DFT results

Within PET-MAD-S 1.6 (machine-learned potential), rutile TaO2 [P42/mnm] (-3.6% biaxial strain in the (110) plane) is found to have an average volume per atom of 11.0 Å³ per atom. Measurements on unstrained TaO2 (I41/a) find a volume of 11.31 Å³/atom (diffraction).
SnGeO₃ [Cmcm, #63] was studied in PBEsol, where its formation energy from the elements equals -1.45 eV atom⁻¹.
Cs₄RbKBi₂ [P6̄, #174] was studied in HSE06, where its formation energy from the elements equals -0.42 eV atom⁻¹.
Hf₂Pt₂GaBi [Pmn2₁, #31] was studied in PBEsol, where its energy relative to the I4̄2d ordering equals 3.931 meV atom⁻¹.